Calculated properties

KLiTeBr4Cl2 (space group C2) by DFT (PBEsol) (remark: without LO-TO splitting) -> ω_max(Γ) 285 cm⁻¹
Au₃In₂NiSn₃ (space group P3m1) by DFT (PBEsol) (remark: without LO-TO splitting) -> ω_max(Γ) 179 cm⁻¹
HfPbSe₃ (space group Pm-3m) by SevenNet-0 (machine-learned potential) (remark: without LO-TO splitting) -> ω_max(Γ) 203 cm⁻¹
Ba₃SSe₂ (space group P-3m1) by MACE-MPA-0 (machine-learned potential) (remark: without LO-TO splitting) -> ω_max(Γ) 210 cm⁻¹
Ga₂MgO₄ (space group Pnma) by SevenNet-0 (machine-learned potential) (remark: without LO-TO splitting) -> ω_max(Γ) 696 cm⁻¹; vs experimental value: Ga2MgO4 (alloy, Fd-3m): highest zone-centre phonon = 744 cm⁻¹ (Raman)
Nb2AuAl (space group I4/mmm) by PET-MAD-S 1.6 (machine-learned potential) (remark: without LO-TO splitting) -> ω_max(Γ) 311 cm⁻¹
C₃Si₂Ti (space group Cmc2₁) by PET-OMat-S (machine-learned potential) (remark: without LO-TO splitting) -> ω_max(Γ) 860 cm⁻¹
TaTiCo2 (space group P21/m) by MACE-MPA-0 (machine-learned potential) (remark: without LO-TO splitting) -> ω_max(Γ) 237 cm⁻¹
AgBr₆Cu (space group P312) by PET-MAD-S 1.6 (machine-learned potential) (remark: without LO-TO splitting) -> ω_max(Γ) 187 cm⁻¹
AlFe₂Sc₂ (space group Immm) by PET-OMat-S (machine-learned potential) (remark: without LO-TO splitting) -> ω_max(Γ) 354 cm⁻¹
Ge₃Ir₂ (space group C2/c) by PET-OMat-S (machine-learned potential) (remark: without LO-TO splitting) -> ω_max(Γ) 292 cm⁻¹
Au4Ga3P3 (space group P3m1) by PET-OMAD-S (machine-learned potential) (remark: without LO-TO splitting) -> ω_max(Γ) 213 cm⁻¹
NaH2I (space group P21/m) by rev-vdW-DF2 (remark: without LO-TO splitting) -> ω_max(Γ) 4308 cm⁻¹
GePdSi (space group Pnma) by PET-OMat-S (machine-learned potential) (remark: without LO-TO splitting) -> ω_max(Γ) 344 cm⁻¹
Hf2ZrNbO8 (space group C2/m) by SevenNet-l3i5 (machine-learned potential) (remark: without LO-TO splitting) -> ω_max(Γ) 731 cm⁻¹
Ag₉Cu₃Sn₄ (space group Pm) by SevenNet-0 (machine-learned potential) (remark: without LO-TO splitting) -> ω_max(Γ) 155 cm⁻¹
Al₆CuRh₅ (space group Cmmm) by SevenNet-l3i5 (machine-learned potential) (remark: without LO-TO splitting) -> ω_max(Γ) 375 cm⁻¹
Nb₂O₁₂Y₅ (space group C2/m) by MACE-MPA-0 (machine-learned potential) (remark: without LO-TO splitting) -> ω_max(Γ) 681 cm⁻¹
ordered Rb₀.₅Na₂.₅As (space group P3m1) by DFT (PBEsol) (remark: without LO-TO splitting) -> ω_max(Γ) 216 cm⁻¹
Al₃Co₄Si (space group P4/mmm) by DFT-LDA (remark: without LO-TO splitting) -> ω_max(Γ) 422 cm⁻¹
ordered CsMgZn₃As₁.₅P₁.₅ (space group Fmm2), 57% unlike-species pairs, Fmm2 ordering by PET-OMat-S (machine-learned potential) (remark: without LO-TO splitting) -> ω_max(Γ) 344 cm⁻¹
Ta2Pd2AlIn (space group P-4m2) by DFT (PBEsol) (remark: without LO-TO splitting) -> ω_max(Γ) 290 cm⁻¹
La2NTeF (space group C2/m) by PET-MAD-S 1.6 (machine-learned potential) (remark: without LO-TO splitting) -> ω_max(Γ) 497 cm⁻¹
La2GdAg (space group I4/mmm) by PET-OMat-S (machine-learned potential) (remark: without LO-TO splitting) -> ω_max(Γ) 103 cm⁻¹